Formula, Symmetry, System, experiment, Method, Remark, Result
zincblende silicon carbide, -, -, "bulk modulus 211 GPa (B3, derived from elastic constants)", optB86b-vdW, -, bulk modulus K 215 GPa
PdCrO2, R-3m, -, -, SCAN, -, atomic volume 11.1 Å³ per atom
mullite-type PbAlO(BO3), -, -, -, vdW-DF3-opt2, -, formation energy -2.50 eV per atom
mercuric sulfate (HgSO4), Pmn21, -, "a = 6.581, b = 4.785, c = 4.821 Å (diffraction, on the paper's own axes)", DFT-r2SCAN, -, lattice constant a 6.622 Å; cell parameter along the c axis 4.848 Å
CsCl-type cesium iodide, Pm-3m, cell and ions relaxed in r2SCAN+rVV10, band gap 6.2 eV, LC-ωPBE, -, calculated min. direct gap 9.91 eV
ordered GaSn0.5Ge0.5S3, Fdd2, -, -, "HSE06, corrected for spin-orbit coupling", -, formation energy -0.56 eV per atom
BGO (bismuth germanate), -, -, refractive index 2.15 (mean index), r²SCANh, "of the electrons alone, at long wavelengths", n 1.99; birefringence Δn 0.000
tetragonal zinc phosphide, -, -, volume 18.59 Å³/atom (diffraction), HSE06+D3, -, atomic volume 17.8 Å³ per atom